When NbP in I41md is calculated with PET-OMAD-S+D3(BJ) (machine-learned potential) (remark: without LO-TO splitting), the highest-frequency Γ mode without LO–TO splitting is 402 cm-1. In the lab, it shows a highest zone-centre phonon of 389.2 cm⁻¹ (non-centrosymmetric body-centred tetragonal (NbAs type), single crystal, 300 K, polarized micro-Raman).
When Mg2Cd3Hg3O8 in Pm, no. 6 is calculated with SevenNet-l3i5 (machine-learned potential) (remark: without LO-TO splitting), the highest-frequency Γ mode without LO–TO splitting is 505 cm-1.
We ran DFT-PBE on B2 cobalt aluminide ([111] axis strained uniaxially by -1%) (remark: without LO-TO splitting) and found that its highest-frequency Γ mode without LO–TO splitting is 343 cm-1.
When TaWGe2Si2 in C2, no. 5 is calculated with PET-OMat-S (machine-learned potential) (remark: without LO-TO splitting), the highest-frequency Γ mode without LO–TO splitting is 386 cm-1.
When Sn3S2Se in P-3m1, no. 164 is calculated with DFT-PBEsol (remark: without LO-TO splitting), the highest-frequency Γ mode without LO–TO splitting is 225 cm-1.
We ran PET-OMat-S (machine-learned potential) on InBNAs in R3m, no. 160 (remark: without LO-TO splitting) and found that its highest-frequency Γ mode without LO–TO splitting is 921 cm-1.
We ran PET-OMAD-S (machine-learned potential) on strontium chloride in Pnnm, no. 58 (in the CaCl2 lattice) (remark: without LO-TO splitting) and found that its highest-frequency Γ mode without LO–TO splitting is 252 cm-1.
We ran vdW-DF on cubic perovskite rubidium magnesium fluoride (remark: without LO-TO splitting) and found that its highest-frequency Γ mode without LO–TO splitting is 378 cm-1.
We ran DFT-PBE on CaMnO2 in I41/amd, no. 141 (remark: without LO-TO splitting) and found that its highest-frequency Γ mode without LO–TO splitting is 463 cm-1.
When SnCd2S3 in I4/mmm, no. 139 is calculated with PET-OMAD-S (machine-learned potential) (remark: without LO-TO splitting), the highest-frequency Γ mode without LO–TO splitting is 259 cm-1.
When ordered Hf0.75Zr0.25O2 in Pmm2, no. 25 is calculated with MACE-MPA-0+D3(BJ) (machine-learned potential) (remark: without LO-TO splitting), the highest-frequency Γ mode without LO–TO splitting is 703 cm-1.
When EuAl4 in I4/mmm, no. 139 is calculated with PET-OMat-S (machine-learned potential) (remark: without LO-TO splitting), the highest-frequency Γ mode without LO–TO splitting is 380 cm-1.
We ran DFT-PBE on CuGaPCl in R3m, no. 160 ([0001] axis strained uniaxially by +3%) (remark: without LO-TO splitting) and found that its highest-frequency Γ mode without LO–TO splitting is 383 cm-1.
We ran MACE-MPA-0 (machine-learned potential) on RuPtNiAl3 in P4mm, no. 99 (remark: without LO-TO splitting) and found that its highest-frequency Γ mode without LO–TO splitting is 354 cm-1.
We ran SevenNet-l3i5 (machine-learned potential) on Al2NP in P3m1, no. 156 ((0001) plane strained biaxially by -1%) (remark: without LO-TO splitting) and found that its highest-frequency Γ mode without LO–TO splitting is 611 cm-1.
When Cd2SeS in P-4m2 (+0.75% biaxial strain in the (001) plane) is calculated with SevenNet-0 (machine-learned potential) (remark: without LO-TO splitting), the highest-frequency Γ mode without LO–TO splitting is 228 cm-1.
When TiWC in P3m1, no. 156 is calculated with PET-OMAD-S (machine-learned potential) (remark: without LO-TO splitting), the highest-frequency Γ mode without LO–TO splitting is 681 cm-1.
We ran DFT-PBEsol on GeSi2 in I-4m2, no. 119 ((001) plane strained biaxially by -1%) (remark: without LO-TO splitting) and found that its highest-frequency Γ mode without LO–TO splitting is 484 cm-1.
When Zr4ZnPbC2 in P-6m2, no. 187 is calculated with MACE-MPA-0 (machine-learned potential) (remark: without LO-TO splitting), the highest-frequency Γ mode without LO–TO splitting is 447 cm-1.
We ran PET-OMAD-S (machine-learned potential) on TiSn3S4Se4 in Cm (remark: without LO-TO splitting) and found that its highest-frequency Γ mode without LO–TO splitting is 321 cm-1.
We ran MACE-MPA-0 (machine-learned potential) on WMo in Cmmm (-1.2% biaxial strain in the (001) plane) (remark: without LO-TO splitting) and found that its highest-frequency Γ mode without LO–TO splitting is 236 cm-1.
When ordered Sc0.5In0.5N in R-3m, no. 166 ((10-10) plane strained biaxially by +1%) is calculated with MACE-MPA-0 (machine-learned potential) (remark: without LO-TO splitting), the highest-frequency Γ mode without LO–TO splitting is 488 cm-1.
When ordered InTe0.5Se0.5 in R3m, no. 160 is calculated with PET-OMat-S+D3(BJ) (machine-learned potential) (remark: without LO-TO splitting), the highest-frequency Γ mode without LO–TO splitting is 208 cm-1.
We ran DFT-PBEsol on scandium niobate in P-4m2, no. 115 (under 3 GPa) (remark: without LO-TO splitting) and found that its highest-frequency Γ mode without LO–TO splitting is 670 cm-1.